{"formula": "Y2BiSbSe6", "sg": "Pm", "xc": "DFT-PBEsol", "remark": "without LO-TO splitting", "highest zone-center phonon [cm⁻¹]": 203}
{"formula": "Ga3NPSb", "sg": "P3m1", "xc": "MACE-MPA-0 (machine-learned potential)", "elastic constant C44 [GPa]": 20.71, "Poisson's ratio (Hill average)": 0.374, "longitudinal speed of sound in a polycrystal [km/s]": 3.937, "transverse speed of sound in a polycrystal [km/s]": 1.768, "elastic Debye temperature [K]": 218.0}
{"formula": "Mg3PCl3", "sg": "Pm-3m", "xc": "DFT-r2SCAN", "electron effective mass [electron masses]": 0.36}
{"formula": "RbMg4P2As", "sg": "P4/mmm", "xc": "r2SCAN+SOC", "volume [Å³ per atom]": 25.1}
{"formula": "Mn3RuSn8", "sg": "P422", "xc": "mBEEF", "magnetic moment [μB per atom]": 0.83}
{"formula": "C5H3ClN2O2", "sg": "P1", "case": "at 6 gigapascals", "experiment": "C5H3ClN2O2 (P1): a = 3.76, b = 5.864, c = 7.019 Å (single crystal, 100 K, single-crystal X-ray diffraction, on the paper's own axes)", "xc": "r2SCAN+D3(BJ)", "lattice constant a [Å]": 3.330, "lattice constant b [Å]": 5.500, "lattice constant c [Å]": 6.673, "density [g/cm³]": 2.219, "mean distance to the nearest neighbour [Å]": 1.221, "shortest distance from H to its first shell of neighbours [Å]": 1.076}
{"formula": "Na2CoSnO4", "sg": "P2/m", "xc": "MACE-MPA-0 (machine-learned potential)", "volume [Å³ per atom]": 12.0}
{"formula": "SrCa2O3", "sg": "Immm", "xc": "DD-RSH-CAM", "calculated band gap [eV]": 5.56}
{"formula": "Cu3As2O8", "sg": "P-1", "xc": "r2SCAN+rVV10", "remark": "not the ground state", "largest spin moment on one atom [μB]": 0.726}
{"formula": "Fr2SeS2", "sg": "Cmc21", "xc": "DFT-r2SCAN", "mean distance from S to its nearest neighbour [Å]": 2.232}
{"formula": "SnZn4Te2Se3", "sg": "Cm", "xc": "DFT-r2SCAN", "mean distance from the Sn site to its 4 nearest neighbours [Å]": 2.917}
{"formula": "La2Y2Ge2O", "sg": "I4/mmm", "xc": "SevenNet-l3i5 (machine-learned potential)", "lowest optical phonon at the zone centre (negative if imaginary) [cm⁻¹]": 60.25}
{"formula": "AgCuPbSiTe4", "sg": "I-4", "xc": "HSEsol", "remark": "doubtful", "electron effective mass [electron masses]": 0.65}
{"formula": "NaRuF6", "sg": "R-3", "xc": "PET-OMat-S (machine-learned potential)", "remark": "doubtful: it relaxed to a cell whose proportions differ from the given one's by over 8%", "volume [Å³ per atom]": 16.9}
{"formula": "Cs2MoOF5", "sg": "I4mm", "xc": "DFT (LDA)", "remark": "doubtful: it includes the strain energy of another functional's geometry", "formation energy [eV per atom]": -2.86}
{"formula": "InGa3PBi3", "sg": "Pmm2", "xc": "DFT-r2SCAN", "remark": "without LO-TO splitting", "highest zone-center phonon [cm⁻¹]": 286}
{"formula": "Pt5Sn", "sg": "C2/m", "xc": "DFT-PBEsol", "lowest optical phonon at the zone centre (negative if imaginary) [cm⁻¹]": 64.37}
{"formula": "CdHgZn5S7", "sg": "R3m", "xc": "PET-OMAD-S+D3(BJ) (machine-learned potential)", "formation energy [eV per atom]": -0.73}
{"formula": "ordered Cs0.5Rb1.5S", "sg": "P-4m2", "xc": "DFT-PBEsol", "volume [Å³ per atom]": 39.1}
{"formula": "CsNa2P", "sg": "R3m", "xc": "DFT-r2SCAN", "calculated band gap [eV]": 0.36}
{"formula": "Na2HOBr", "sg": "P21/m", "xc": "DFT (LDA)", "electron effective mass [electron masses]": 0.34}
{"formula": "spinel CdRh2O4", "xc": "DFT-PBEsol", "formation energy [eV per atom]": -0.88}
{"formula": "GaAl3As4", "sg": "Pmm2", "xc": "r2SCAN+D4", "volume [Å³ per atom]": 22.6}
{"formula": "TiPtCuAl", "sg": "F-43m", "xc": "MS-B86bl", "density of states within about 0.2 eV of the Fermi level [states/eV per atom]": 0.399, "mean Fermi velocity [10⁵ m/s]": 2.843}